DFT results

MACE-MPA-0 (machine-learned potential) gives rhombohedral Au₄Ag (R-3m, #166) a V/N of 18.0 Å³/atom. PBEsol predicts that triclinic PdPtSe₂S₂ (P-1, #2) has a V/N of 21.0 Å³/atom. PBE+D3(BJ) predicts that orthorhombic ZrMoS₄ (Pmma, #51) has a V/N of 19.1 Å³/atom. rev-vdW-DF2 predicts that PbC2O4 (P-1) has a V/N of 13.2 Å³/atom. PBEsol predicts that trigonal GaAlAsP (P3m1, #156) has a V/N of 21.5 Å³/atom. PET-OMat-S (machine-learned potential) gives trigonal MnNbP₂ (P-3m1, #164) a V/N of 14.7 Å³/atom. As measured, TlInS2 (P63/mmc) has a volume of 23.63 Å³/atom (diffraction). PET-OMat-S (machine-learned potential) gives orthorhombic thallium indium disulfide (TlInS₂) (I222, #23) a V/N of 27.0 Å³/atom. PBEsol gives orthorhombic GePb₂SiC₃Sn (Pmm2, #25) a V/N of 18.1 Å³/atom. r2SCAN predicts that orthorhombic ordered Ge₀.₂₅Si₀.₇₅ (Pmc2₁, #26) has a V/N of 20.7 Å³/atom. PET-OMat-S (machine-learned potential) gives B27 titanium monosilicide a V/N of 14.9 Å³/atom. PBEsol gives TiVO4 (Cmmm) a V/N of 10.0 Å³/atom. LDA predicts that rhombohedral ZnGe₂SiTe₂ (R3m, #160) has a V/N of 25.3 Å³/atom. PBEsol gives orthorhombic ordered In₀.₅Ga₀.₅N (Pmc2₁, #26) a V/N of 13.2 Å³/atom. PBE predicts that trigonal RbLi₂Au₃ (P-3m1, #164) has a V/N of 23.8 Å³/atom. When HgS (F-43m) is measured, the volume is 25.05 Å³/atom (diffraction). AM05 predicts that metacinnabar (mercury sulfide) has a V/N of 25.7 Å³/atom. In the lab, ZnTe (F-43m) shows a volume of 28.22 Å³/atom (diffraction). PBE gives cubic zinc telluride (ZnTe) (F-43m, #216) a V/N of 29.5 Å³/atom. MACE-MPA-0 (machine-learned potential) predicts that monoclinic RuCoNi (P2₁/m, #11) has a V/N of 12.1 Å³/atom. Measurements on HgIn2Te4 (I-4) find a volume of 33.81 Å³/atom (diffraction). PBEsol gives defect stannite HgIn₂Te₄ a V/N of 34.2 Å³/atom. MACE-MPA-0 (machine-learned potential) gives orthorhombic ordered GaP₀.₈Sb₀.₂ (Imm2, #44) a V/N of 22.4 Å³/atom. PBEsol gives Be2Si2As3P (Pm) a V/N of 18.2 Å³/atom. Experiment gives SiC (F-43m) a volume of 10.35 Å³/atom (diffraction). PET-OMat-S (machine-learned potential) gives 3C-silicon carbide a V/N of 10.5 Å³/atom. When BaFCl (P4/nmm) is measured, the volume is 23.25 Å³/atom (diffraction). PBE predicts that matlockite-type BaFCl (P4/nmm, #129) has a V/N of 23.5 Å³/atom. PET-MAD-S 1.6 (machine-learned potential) predicts that rhombohedral AuAg (R-3m, #166) has a V/N of 17.6 Å³/atom. PBE predicts that ScTaRu2Si2 (Pmn21) has a V/N of 15.4 Å³/atom. MACE-MPA-0 (machine-learned potential) predicts that monoclinic HfZr₂N₃ (P2₁/m, #11) has a V/N of 12.0 Å³/atom. LDA predicts that Zn3CdTe4 (P-43m) has a V/N of 28.5 Å³/atom. PBE gives monoclinic Ta₂NbVO₁₀ (Pm, #6) a V/N of 16.6 Å³/atom. In experiments on CdIn2O4 (Fd-3m), the volume is 13.75 Å³/atom (diffraction). MACE-MPA-0 (machine-learned potential) gives spinel cadmium indate (Fd-3m, #227) a V/N of 14.5 Å³/atom. When Cs2PtI6 (Fm-3m) is measured, the volume is 38.59 Å³/atom (diffraction). PBEsol gives cubic cesium platinum iodide (Cs₂PtI₆) (Fm-3m, #225) a V/N of 40.0 Å³/atom. PBE gives rhombohedral Ag₂In (R3m, #160) a V/N of 20.3 Å³/atom. PBEsol predicts that monoclinic In₂Al₂N₃P (Cm, #8) has a V/N of 15.0 Å³/atom. PBEsol gives triclinic HfSn₂SiO₈ (P-1, #2) a V/N of 10.3 Å³/atom.